Ta2Mo2O11 [R-3m] / r2SCAN meta-GGA / electronic contribution to the dielectric constant from r2SCAN 4.20
sodium lithium zinc oxide (NaLiZn3O4) [Cm, No. 8] / r2SCAN meta-GGA / electronic contribution to the dielectric constant from r2SCAN 3.72
defect chalcopyrite zinc gallium selenide / r2SCAN meta-GGA / electronic contribution to the dielectric constant from r2SCAN 6.74
AlAsGa2Te3 [Cm, No. 8] / r2SCAN meta-GGA / electronic contribution to the dielectric constant from r2SCAN 9.68
spinel magnesium orthogermanate / r2SCAN meta-GGA / electronic contribution to the dielectric constant from r2SCAN 3.17
Ga2GeO5 [P-1] / r2SCAN meta-GGA / electronic contribution to the dielectric constant from r2SCAN 3.68
CuOSeY [P4/nmm, No. 129] / r2SCAN meta-GGA / electronic contribution to the dielectric constant from r2SCAN 6.98
copper mercury aluminum sulfide (CuHg2AlS4) [I-42m, No. 121] / r2SCAN meta-GGA / electronic contribution to the dielectric constant from r2SCAN 8.05
SrC4O4 (strontium squarate) [I4/mcm, No. 140] / r2SCAN meta-GGA / electronic contribution to the dielectric constant from r2SCAN 3.16
CdGa4Sb4Se [R3m, No. 160] / r2SCAN meta-GGA / electronic contribution to the dielectric constant from r2SCAN 12.62
2H-copper(I) aluminate [P6_3/mmc, No. 194] / r2SCAN meta-GGA / electronic contribution to the dielectric constant from r2SCAN 5.25 [experimental value: CuAlO2 (R-3m): electronic permittivity 5.1 (single crystal, in the basal plane, fit to refractive-index dispersion from interference fringes)]
ScNbO4 [C2/m] / r2SCAN meta-GGA / electronic contribution to the dielectric constant from r2SCAN 4.29
LiO6TaTe [R3, No. 146] / r2SCAN meta-GGA / electronic contribution to the dielectric constant from r2SCAN 4.35
GaMg2O6Sb [R3, No. 146] / r2SCAN meta-GGA / electronic contribution to the dielectric constant from r2SCAN 3.67
Tl3TaSe4 [I-43m] / r2SCAN meta-GGA / electronic contribution to the dielectric constant from r2SCAN 7.24
Ag2SiS3 [Cc] / r2SCAN meta-GGA / electronic contribution to the dielectric constant from r2SCAN 6.44